HSE06 run on O4 V3 Zn1 (Pm-3m) finished: computed lowest direct bandgap = 1.26 eV, crystal density = 5.90 g/cm³, formation energy with respect to competing phases = 157 meV per atom
HSE06 run on Mo1 N2 Zn1 (R3m) finished: computed lowest direct bandgap = 2.48 eV
r2SCAN+rVV10 run on Ni2 S4 Zr1 (I4_1/a) finished: computed lowest direct bandgap = 0.39 eV
r2SCAN+U run on Cu5 O4 (C2/m) finished: computed lowest direct bandgap = 0.97 eV
HSE06 run on Ca2 O6 Sn1 Tc1 (P2_1/c) finished: computed lowest direct bandgap = 3.09 eV, crystal density = 5.47 g/cm³, formation energy with respect to competing phases = 9 meV per atom
HSE06 run on Li4IrO4 (C2/m) finished: computed lowest direct bandgap = 2.28 eV
HSE06 run on B44 C3 (P1) finished: computed lowest direct bandgap = 2.17 eV
r²SCAN run on protoenstatite (magnesium metasilicate) finished: computed lowest direct bandgap = 5.54 eV [experiment: MgSiO3 (enstatite, Pbca): band gap 8.8 eV (300 K, normal-incidence specular reflectance)]
HSE06 run on S12 Se10 W7 (P1) finished: computed lowest direct bandgap = 2.14 eV
r2SCANh run on O4 Rh1 Sb1 (I4_1md) finished: computed lowest direct bandgap = 1.97 eV, crystal density = 7.24 g/cm³, formation energy with respect to competing phases = -75 meV per atom
HSE06 run on LiMgH3 (R3c) finished: computed lowest direct bandgap = 5.45 eV
HSE06 run on zinc pyrovanadate (P-1) finished: computed lowest direct bandgap = 3.80 eV
r2SCAN+rVV10 run on IrAsO4 (P21/c) finished: computed lowest direct bandgap = 0.46 eV
HSE06 run on VBO4 (I41/amd) finished: computed lowest direct bandgap = 2.49 eV, crystal density = 4.46 g/cm³
HSE06 run on Cd1 Ge1 Li2 Se4 (Pmn2_1) finished: computed lowest direct bandgap = 2.52 eV [experiment: Cd1 Ge1 Li2 Se4 (Pna21): band gap 2.5 eV (powder, diffuse reflectance)]
HSE06 run on F2 K3 O24 S3 Sr7 V3 (P3) finished: computed lowest direct bandgap = 5.91 eV, crystal density = 3.57 g/cm³, formation energy with respect to competing phases = 19 meV per atom
r²SCAN run on LuO (P-3m1) finished: computed lowest direct bandgap = 1.13 eV
HSE06 run on Be7 O11 Si2 (P2_1) finished: computed lowest direct bandgap = 8.06 eV
HSE06 run on Al2 Mg1 Se4 (Pm) finished: computed lowest direct bandgap = 2.13 eV
r2SCAN+rVV10 run on Bi2 Ga4 O10 (P2_12_12) finished: computed lowest direct bandgap = 2.97 eV
HSE06 run on Al2SeO6 (P21212) finished: computed lowest direct bandgap = 4.96 eV, crystal density = 4.78 g/cm³
HSE06 run on Ba1 F11 Fe1 Mn3 (C2) finished: computed lowest direct bandgap = 2.20 eV
HSE06 run on B4 C1 N4 (R-3c) finished: computed lowest direct bandgap = 4.12 eV
HSE06 run on Mn1 N2 Zr1 (P3m1) finished: computed lowest direct bandgap = 2.31 eV